DFT results

PW91 gives cubic zirconium(III) nitride(001) surface (6.8 Å film) (remark: doubtful: it includes the strain energy of another functional's geometry) a surface energy of 1.35 J/m².
r2SCAN predicts that a tin-for-titanium substitution (SnTi) in orthorhombic titanium(II) selenide (space group Pnma, #62) (6.25% Sn) has a density of states within about 0.4 eV of the Fermi level of 0.560 states/eV per atom.
PBEsol gives the (11-20) surface of Al2Cu (space group P-3m1) (4.3 Å film) a surface energy of 1.29 J/m².
PBE+D3 gives neutral antisite bromine on the lead sublattice (BrPb) (next to 3 Br and 3 I) in trigonal Pb2BrI3 (space group P3m1, #156) (24-atom cell) (remark: doubtful: the moment doesn't fit the electron count, so bands are partly filled on this k-mesh) a net spin moment of the cell of 0.870 μB and a largest spin moment on one atom of 0.327 μB.
HSE06 gives mohite (dicopper tin trisulfide) a calculated smallest direct gap of 0.584 eV.
PBE predicts that tetragonal LaNi2P2(100) surface (space group I4/mmm, #139) (4.0 Å film) has a density of states within about 0.2 eV of the Fermi level of 0.556 states/eV per atom.
PET-OMAD-S (machine-learned potential) predicts that a neutral vacancy on the indium sublattice (VIn) in tetragonal RbAu4In2 (space group I4/mcm, #140) (28-atom cell, from the pure elements) has a formation energy of 1.63 eV.
LDA predicts that cubic barium dichloride(111) surface (16.7 Å film) has an electron affinity of 1.97 eV.
HSE03 gives B3 titanium(IV) carbide a calculated widest gap near the Fermi level of 0.922 eV and a calculated gap between filled and empty levels of 0.922 eV.
LAK gives monoclinic WGeSi (space group Cm, #8) a density of states within about 0.4 eV of the Fermi level of 0.127 states/eV per atom.
PBEsol gives orthorhombic Mn2FeSn (space group Ama2, #40) a volume of 13.2 Å³ per atom.
SevenNet-0 (machine-learned potential) predicts that monoclinic Y2Sc2AlInN6 (space group C2, #5) has a bulk modulus of 176 GPa.
PBE+D3(BJ) gives Sn3SeS5 (space group R3) a mean electron effective mass of 0.36 electron masses.
PET-OMat-S (machine-learned potential) gives cubic Y4PN3 (space group Pm-3m, #221) an elastic Debye temperature of 521.3 K.
PBE predicts that the (001) surface of NbPS (space group Immm) (6.0 Å film) has a mean distance to the nearest neighbour of 2.451 Å, a distance between the film's outermost nuclei of 4.810 Å and a shortest distance between two atoms of 2.235 Å.
PBEsol gives zinc orthosilicate-II(110) surface (5.0 Å film) a mean distance to the nearest neighbour of 1.704 Å, a distance between the film's outermost nuclei of 4.399 Å and a shortest distance between two atoms of 1.594 Å.
PBE gives the (001) surface of HfSn (space group P213) (8.4 Å film) a work function of 3.94 eV.
r²SCAN+rVV10 predicts that a chlorine-for-selenium substitution (ClSe) (6-fold site) in rhombohedral GeSb2Se2Te2 (space group R3m, #160) (1 in 8) has a lattice constant a of 4.153 Å, a mean distance from the doped site to its 6 nearest neighbours of 3.066 Å and a change in volume per atom of 1.246 %.
PBE gives a germanium-for-aluminum substitution (GeAl) (site 1 of 2) in rhombohedral ScInAl2O6 (space group R3, #146) (1 in 8) a substitution energy of 5.53 eV.
HSE06@PBE predicts that monoclinic Ge2SiN4(010) surface (space group P21/m, #11) (7.6 Å film) has a calculated smallest direct gap of 2.174 eV.
PBEsol predicts that orthorhombic TaMo2 (space group Fmmm, #69) has a formation energy of -0.09 eV per atom.
PBE+D3(BJ) predicts that monoclinic In4Ga4S3Se5 (space group Pm, #6) has a lattice constant a of 6.647 Å, a lattice constant b of 3.834 Å and a lattice constant c of 16.21 Å.
PBE predicts that α-trititanium pentaoxide has a net magnetic moment of 0.24 μB per atom.
CHGNet 0.3.0 (machine-learned potential) predicts that the (11-20) surface of Ag (space group R-3m) (5.7 Å film) has a surface energy of 0.62 J/m². In the lab, Ag (Fm-3m) shows a mean surface energy of 1.14 J/m².
r2SCAN gives tetragonal IrRh2Sn(100) surface (space group I4/mmm, #139) (7.9 Å film) a density of states within about 0.2 eV of the Fermi level of 0.815 states/eV per atom.
SCAN gives rutile tin(IV) oxide(110) surface (6.7 Å film) (remark: doubtful: it includes the strain energy of another functional's geometry) a surface energy of 1.26 J/m².
PBE+D3(BJ) predicts that a (11-20)-oriented film of GaAl2Sb3 (about 9 Å thick ({110} on the underlying cubic axes), with Bi for the outermost Sb) has an ionization potential of 4.11 eV.
SevenNet-l3i5+D3(BJ) (machine-learned potential) gives rhombohedral MgZnO2(11-20) surface (space group R-3m, #166) (7.5 Å film) a surface energy of 2.14 J/m².
PET-MAD-S 1.6 (machine-learned potential) predicts that rhombohedral MgAg (space group R-3m, #166) has a volume of 18.0 Å³ per atom. Measurements on MgAg (Pm-3m) find a volume of 16.85 Å³/atom (diffraction).
LDA gives a 2D form of beta-plumbous oxide (2 layers) an ionization potential of 5.07 eV.
LAK gives CsSrBrCl2 (space group P4mm) a volume of 38.7 Å³ per atom.
r2SCAN predicts that a (001)-oriented film of indium metal (about 11 Å thick) (remark: doubtful: the k-mesh, or the interpolation on it, may be too coarse) has a density of states within about 0.2 eV of the Fermi level of 0.469 states/eV per atom.